Simulation summary

Within MACE-MPA-0 (machine-learned potential), NbTa (Pm-3m) is found to have a heat of formation of 0.0 eV/atom. Within DFT-r2SCAN, SnGeC2 (Cm, No. 8) ((001) biaxial strain, ε∥ = +1%, ε⊥ = 0) is found to have a directionally averaged hole effective mass (harmonic mean) of 0.361 m0, a strain energy per atom of 3.466 meV atom⁻¹ and a mean biaxial stress (tension positive) of 4.088 GPa. ZrTa (P-3m1, No. 164) was studied in PET-OMat-S (machine-learned potential), where its average volume per atom equals 21 A^3/atom. Within HSE06@PBE, GaAl2N3 (P3m1, No. 156) (biaxial ε∥ = +1%, (11-20) plane) is found to have a calculated minimum direct band gap of 4.135 eV. In experiments on GaAl2N3 (alloy, P63mc), the band gap is 4.87 eV (film, optical transmittance and reflectance). indium antimonide (InSb) (P6_3/mmc, No. 194) was studied in PET-MAD-S 1.6 (machine-learned potential), where its energy difference ΔE with respect to the zincblende phase equals 240.4 meV atom⁻¹. Within DFT-r2SCAN, Mn2SeTe (P-6m2) (+1% biaxial strain in the (11-20) plane) is found to have a total magnetic moment per atom of 0.0 μ_B/atom. Within PET-OMAD-S (machine-learned potential), bismuth (Bi) (P6_3/mmc, No. 194) is found to have an average volume per atom of 30 A^3/atom. Measurements on Bi (R-3m) find a volume of 35.38 Å³/atom (diffraction). Heusler MnCo2Si (Fm-3m, No. 225) was studied in DFT-r2SCAN, where its average DOS within approximately ±0.2 eV of the Fermi level equals 0.273 states/eV per atom, its average vF equals 5.816 10⁵ m/s, its near-EF spin polarization equals 98.91 %, its modulus of rigidity (Hill average) equals 128.9 GPa, its Hill Young's modulus EH equals 327.5 GPa and its stiffness matrix element C11 equals 355.1 GPa. W2MoVS8 (Pmm2, No. 25) was studied in PBE+D3(BJ), where its unit-cell edge length a equals 3.150 Å, its lattice constant b equals 11.91 Å, its c-axis length equals 5.461 Å, its density equals 6.248 g cm⁻³, its mean distance to the closest neighbouring atom equals 2.378 Å and its shortest W–neighbor distance in the first coordination shell equals 2.382 Å. Within DFT-PBEsol, In2Al5P7 (R3m, No. 160) (lattice parameters set to In2Ga5P7 values) is found to have a directionally averaged hole effective mass (harmonic mean) of 0.355 m0. Within DFT-PBEsol, Ta6ZrC7 (Immm, No. 71) is found to have an average volume per atom of 11 A^3/atom. TiTa2NbRu4 (Cmmm) (at 8 GPa) was studied in DFT-PBE, where its unit-cell edge length a equals 6.540 Å, its lattice constant b equals 8.615 Å, its c-axis length equals 4.305 Å, its density equals 12.42 g cm⁻³, its mean distance to the closest neighbouring atom equals 2.673 Å and its shortest Ru–neighbor distance in the first coordination shell equals 2.619 Å. Within DFT-r2SCAN, CoNi3Ge2Si2 (Pmm2, No. 25) (uniaxial strain ε = -2.4% along [010]) is found to have a unit-cell edge length a of 3.173 Å, a lattice constant b of 3.205 Å, a c-axis length of 18.93 Å, a density of 7.529 g cm⁻³, a mean distance to the closest neighbouring atom of 2.332 Å and a shortest Ni–neighbor distance in the first coordination shell of 2.259 Å. Ag2S (P21/m) was studied in PBE0@PBE, where its calculated energy gap equals 2.9 eV. As measured, Ag2S (P21/c) has a band gap of 0.9 eV (300 K). Within DFT-PBEsol, a two-dimensional crystal of PdTaNbS6 is found to have an electron work function of 5.6 eV. PbSnZr2O6 (P4/mmm, No. 123) was studied in MACE-MPA-0 (machine-learned potential), where its heat of formation equals -2.5 eV/atom. Pt2Ni3Ge2Si3 (P3m1) (at 6 GPa) was studied in SCAN, where its calculated energy gap equals 0.0 eV. Within rigid-ion Morse (force field), MgZnSiO4 (Imma) (remark: without LO-TO splitting) is found to have an ω_max(Γ) of 885 cm^-1. Si5C4Ge (Cm, No. 8) (uniaxial strain ε = +1% along [100]) was studied in revTPSS, where its average DOS within approximately ±0.2 eV of the Fermi level equals 0.108 states/eV per atom. w-boron nitride (P6_3mc, No. 186) (ε = -2.4% along [11-20], all other strain components zero) was studied in DFT-PBE, where its static relative permittivity equals 7. When unstrained BN (phase not stated) is measured, the static permittivity is 7.1. Within TPSS, Ta3N5 (Cmcm) is found to have a calculated energy gap of 1.3 eV. A two-dimensional crystal of Ta2NiTe5 was studied in DFT-PBEsol, where its mean distance to the closest neighbouring atom equals 2.633 Å, its thickness excluding van der Waals radii equals 4.641 Å, its unit-cell edge length a equals 3.571 Å, its lattice constant b equals 16.46 Å and its first-shell ⟨d⟩ at the Te site equals 2.713 Å. Within DFT-PBE, Ta3Nb3Si4 (Amm2, No. 38) is found to have an average volume per atom of 16 A^3/atom. Ga2SeS (P-6m2, No. 187) (uniaxial strain ε = -2.4% along [11-20]) was studied in PBE+D3(BJ), where its strain energy per atom equals 4.232 meV atom⁻¹ and its σ_uniaxial (tensile > 0) equals -2.371 GPa. K2Be2AsP (P-6m2, No. 187) was studied in PET-OMAD-S (machine-learned potential), where its modulus of rigidity (Hill average) equals 35.00 GPa, its Hill Young's modulus EH equals 82.46 GPa, its stiffness matrix element C11 equals 127.7 GPa, its stiffness matrix element C12 equals 24.70 GPa, its stiffness matrix element C13 equals 8.57 GPa and its stiffness matrix element C33 equals 67.92 GPa. Sc2InAlO6 (P-6m2, No. 187) was studied in DFT-PBEsol, where its effective mass of electrons equals 0.56 m0. Within SCAN, Ge4HfSnO8 (P2/m, No. 10) (remark: doubtful: it includes the strain energy of another functional's geometry) is found to have a heat of formation of -1.9 eV/atom. Li7Mg (P-6m2) (+0.8% biaxial strain in the (0001) plane) was studied in DFT-PBEsol (remark: doubtful: the k-mesh, or the interpolation on it, may be too coarse), where its c-axis length equals 5.014 Å, its density equals 0.743 g cm⁻³, its mean distance to the closest neighbouring atom equals 3.052 Å, its shortest Li–neighbor distance in the first coordination shell equals 3.043 Å, its largest Li–ligand distance in the first coordination shell equals 3.080 Å and its perpendicular strain ε⊥ along the (0001) normal equals -0.348 %. Within DFT (LDA), Al2CoCu (P4/mmm, No. 123) (uniaxial strain ε = +2.4% along [110]) (remark: without LO-TO splitting) is found to have an ω_max(Γ) of 390 cm^-1. As3SbSe3Te3 (Pm, No. 6) was studied in r²SCAN+rVV10, where its calculated minimum direct band gap equals 0.257 eV. Within PET-OMat-S (machine-learned potential), Pd3Sn (Pmmn) (+1.6% biaxial strain in the (100) plane) is found to have an average volume per atom of 17 A^3/atom. As measured, unstrained Pd3Sn (Pm-3m) has a volume of 15.61 Å³/atom (diffraction). Ge4S2SeTe (Pm, No. 6) was studied in GW (G0W0@PBE), where its calculated minimum direct band gap equals 1.091 eV.